| Crystal | Symmetry | Case | Theory | Result | experiment |
|---|---|---|---|---|---|
| Heusler GaMnCo₂ | Fm-3m | - | PBEsol+DMFT at 600 K with a fixed double counting, paramagnetic | DMFT gap in the paramagnetic phase 0.0 eV; largest equal-time local moment ⟨m_z²⟩^(1/2) from dynamical mean-field theory (DMFT) 3.50 Bohr magnetons; long-lived local magnetic moment (DMFT) 3.29 Bohr magnetons | band gap = 0 eV (L2_1 full Heusler, metallic, no gap) |
| Ba4Zr3O10 | I4/mmm | - | r2SCAN | net magnetic moment μ 0.0 Bohr magnetons per atom | - |
| CaMgB2O5 | P21/c | - | r2SCAN | K_0 111 GPa | - |
| Ru₂ScSi₂ | I4/mmm | (001)-oriented surface | r2SCAN | E_vac − E_F 3.1 eV | - |